When triclinic ZnCd2MgGe4N8 (P1) is calculated with HSE06+D3, the calculated electronic band gap is 3.09 eV.
We ran r2SCAN on orthorhombic Al15YN16 (Pmm2) and found that its calculated electronic band gap is 3.01 eV.
When tetragonal Bi2Ga6Ir4Rh4Ba (P4/mmm) is calculated with r2SCAN, the calculated electronic band gap is 0.00 eV.
When triclinic YB3O6 (P1) is calculated with HSE06, the calculated electronic band gap is 6.98 eV.
We ran r2SCAN+U on monoclinic MnTeO5 (P21/c) and found that its calculated electronic band gap is 1.67 eV.
We ran HSE06 on Ag2HgSnSeS3 (Cm) and found that its calculated electronic band gap is 0.80 eV.
We ran r2SCAN on rhombohedral ordered PdIn0.25Ga0.75 (R3) and found that its calculated electronic band gap is 0.00 eV.
We ran r2SCAN+D4 on rhombohedral YGeAsTe (R3m) and found that its calculated electronic band gap is 0.46 eV.
When rhombohedral TaSc2S6 (R-3) is calculated with r2SCAN+D4, the calculated electronic band gap is 0.00 eV.
When chalcopyrite BeSiN2 (I-42d) is calculated with GW (G0W0@r2SCAN), the calculated electronic band gap is 5.73 eV.
When hexagonal In2Te3O9 (P63/m) is calculated with HSE06, the calculated electronic band gap is 4.76 eV.
When rhombohedral La2O6 (R-3c) is calculated with r2SCAN, the calculated electronic band gap is 4.09 eV.
When orthorhombic Cu2SO4 (Fddd) is calculated with HSE06, the calculated electronic band gap is 3.07 eV.
We ran r2SCAN on tetragonal Ru4Ta4HfMg5Na2 (I4mm) and found that its calculated electronic band gap is 0.00 eV.
We ran r2SCAN+rVV10 on trigonal AlSi6C6NH (P-3m1) and found that its calculated electronic band gap is 0.92 eV.
When trigonal ScGeTe3 (P-31m) is calculated with HSE06, the calculated electronic band gap is 1.01 eV.
We ran r2SCAN on monoclinic Ti2HfMg2CN4 (C2/m) and found that its calculated electronic band gap is 0.00 eV.
When orthorhombic OsRuTe4 (P21212) is calculated with HSE06, the calculated electronic band gap is 1.12 eV.
When orthorhombic CdLaCsTe3 (Cmcm) is calculated with r2SCAN+rVV10, the calculated electronic band gap is 2.09 eV.
We ran HSE06 on monoclinic Mo2ThO8 (P21/c) and found that its calculated electronic band gap is 5.09 eV.
We ran HSE06 on KZn(NH2)2F (C2/c) and found that its calculated electronic band gap is 4.38 eV.
We ran HSE06 on monoclinic GeSb6Te (Pm) and found that its calculated electronic band gap is 0.00 eV.
When orthorhombic ScGe (Cmcm) is calculated with PBEsol, the calculated electronic band gap is 0.00 eV.
We ran r2SCANh on triclinic BeCu15B16PSe31 (P1) and found that its calculated electronic band gap is 2.21 eV.
We ran HSE06 on orthorhombic LuLaTeO6 (P212121) and found that its calculated electronic band gap is 5.14 eV.
When triclinic MoHg3Mg8SbTe11 (P1) is calculated with HSE06, the calculated electronic band gap is 0.94 eV.
When HgCd2ZnTe4 (P-4m2) is calculated with DD-r2SCANH with spin-orbit coupling, the calculated electronic band gap is 1.06 eV.
When trigonal NbNa2F6 (P-31m) is calculated with HSE06, the calculated electronic band gap is 2.38 eV.
We ran r2SCAN+rVV10 on Ca3MoO6 (R-3) and found that its calculated electronic band gap is 2.98 eV.
We ran HSE06 on monoclinic AlCuSiTe4 (Pc) and found that its calculated electronic band gap is 1.17 eV.
We ran r2SCAN on Mn2WAl (Fm-3m) and found that its calculated electronic band gap is 0.00 eV.
In experiments on InCuTe2 (I-42d), the band gap is 1.06 eV. When tetragonal InCuTe2 (I-42d) is calculated with HSEsol, the calculated electronic band gap is 1.05 eV.